First-principles data

PBEsol+D3 run on F in R-3m finished: volume = 15.0 Å³/atom
DFT-PBEsol run on 2H-CuGaO2 in P63/mmc finished: volume = 10.9 Å³/atom; vs lab value: CuGaO2 (R-3m): volume = 11.32 Å³/atom (diffraction)
DFT-PBEsol run on SiO2 in C2221 finished: volume = 15.4 Å³/atom; vs lab value: volume = 15.08 Å³/atom (diffraction)
r²SCAN+D3(BJ)-ATM run on In3Al2N3P2 in Cm finished: volume = 16.6 Å³/atom